Task: estimate the PET-OMAD, Reuss's bound at 300 K (on a structure that the potential relaxed and DFT didn't) result for MgB2C2 [#58].
Answer: bulk modulus in the Reuss approximation at room temperature computed with a machine-learned force field 130 GPa

Q: What does PET-OMat, Reuss's bound at 300 K (on a structure that the potential relaxed and DFT didn't) give for BiPt2Pd6Gd [#38]?
A: The bulk modulus in the Reuss approximation at room temperature computed with a machine-learned force field is 128 GPa.

Task: estimate the PET-OMat, Reuss's bound at 300 K (on a structure that the potential relaxed and DFT didn't) result for tetragonal CrRbF3 perovskite [#140].
Answer: bulk modulus in the Reuss approximation at room temperature computed with a machine-learned force field 30 GPa

Q: What does a learned potential, Reuss's bound at 300 K, on a structure that the potential relaxed and DFT didn't give for Cs2S [#225]?
A: The bulk modulus in the Reuss approximation at room temperature computed with a machine-learned force field is 15.5 GPa.
Measurements on Cs2S (Pnma) find a bulk modulus of 6.7 GPa.

Q: What does PET-OMat, Reuss's bound at 300 K (on a structure that the potential relaxed and DFT didn't) give for VInF6 [#74]?
A: The bulk modulus in the Reuss approximation at room temperature computed with a machine-learned force field is 44 GPa.

Task: estimate the PET-OMAD, Reuss's bound at 300 K (on a structure that the potential relaxed and DFT didn't) result for LiBO2 [#33].
Answer: bulk modulus in the Reuss approximation at room temperature computed with a machine-learned force field 145 GPa

Task: estimate the a learned potential, Reuss's bound at 300 K, on a structure that the potential relaxed and DFT didn't result for Cs5I4Br [#166].
Answer: bulk modulus in the Reuss approximation at room temperature computed with a machine-learned force field 12.2 GPa

Q: What does PET-OMat, Reuss's bound at 300 K (on a structure that the potential relaxed and DFT didn't) give for delafossite CrCuO2?
A: The bulk modulus in the Reuss approximation at room temperature computed with a machine-learned force field is 135 GPa.
Measurements on CrCuO2 (R-3m) find a bulk modulus of 156.7 GPa (powder, high-pressure X-ray diffraction).

Q: What does a learned potential, Reuss's bound at 300 K, on a structure that the potential relaxed and DFT didn't give for Cs4Sb2S5 [#5]?
A: The bulk modulus in the Reuss approximation at room temperature computed with a machine-learned force field is 13.7 GPa.

Task: estimate the PET-OMat, Reuss's bound at 300 K (on a structure that the potential relaxed and DFT didn't) result for LuU4N5 [I4/mmm].
Answer: bulk modulus in the Reuss approximation at room temperature computed with a machine-learned force field 186 GPa

Task: estimate the PET-OMAD, Reuss's bound at 300 K (on a structure that the potential relaxed and DFT didn't) result for InKTe2 [#140].
Answer: bulk modulus in the Reuss approximation at room temperature computed with a machine-learned force field 17 GPa

Q: What does PET-MAD, Reuss's bound at 300 K (on a structure that the potential relaxed and DFT didn't) give for Ta2BaO6 [#225]?
A: The bulk modulus in the Reuss approximation at room temperature computed with a machine-learned force field is 192 GPa.

Task: estimate the PET-OMAD, Reuss's bound at 300 K, on a structure that the potential relaxed and DFT didn't result for NbSbO4F2 [#1].
Answer: bulk modulus in the Reuss approximation at room temperature computed with a machine-learned force field 34.8 GPa

Q: What does PET-OMAD, Reuss's bound at 300 K, on a structure that the potential relaxed and DFT didn't give for Nb5Al3B [P63/mcm]?
A: The bulk modulus in the Reuss approximation at room temperature computed with a machine-learned force field is 143 GPa.

Task: estimate the PET-OMat, Reuss's bound at 300 K (on a structure that the potential relaxed and DFT didn't) result for Mn3Sr2O8 [#12].
Answer: bulk modulus in the Reuss approximation at room temperature computed with a machine-learned force field 106 GPa

Task: estimate the a learned potential, Reuss's bound at 300 K, on a structure that the potential relaxed and DFT didn't result for Mn16O31 [#42].
Answer: bulk modulus in the Reuss approximation at room temperature computed with a machine-learned force field 211.5 GPa

Q: What does a learned potential, Reuss's bound at 300 K, on a structure that the potential relaxed and DFT didn't give for Cs2AsF5 [#107]?
A: The bulk modulus in the Reuss approximation at room temperature computed with a machine-learned force field is 14.5 GPa.

Task: estimate the PET-MAD, Reuss's bound at 300 K, on a structure that the potential relaxed and DFT didn't result for ThGeF8 [#8].
Answer: bulk modulus in the Reuss approximation at room temperature computed with a machine-learned force field 36.3 GPa

Q: What does PET-OMAD, Reuss's bound at 300 K (on a structure that the potential relaxed and DFT didn't) give for BaZrB2O6 [#148]?
A: The bulk modulus in the Reuss approximation at room temperature computed with a machine-learned force field is 71 GPa.

Task: estimate the PET-MAD, Reuss's bound at 300 K (on a structure that the potential relaxed and DFT didn't) result for ScAlB2O6 [#148].
Answer: bulk modulus in the Reuss approximation at room temperature computed with a machine-learned force field 179 GPa

Q: What does PET-OMAD, Reuss's bound at 300 K (on a structure that the potential relaxed and DFT didn't) give for RbCsF2 [#227]?
A: The bulk modulus in the Reuss approximation at room temperature computed with a machine-learned force field is 24 GPa.

Q: What does a learned potential, Reuss's bound at 300 K, on a structure that the potential relaxed and DFT didn't give for Mg3BN3 [P63/m]?
A: The bulk modulus in the Reuss approximation at room temperature computed with a machine-learned force field is 94.5 GPa.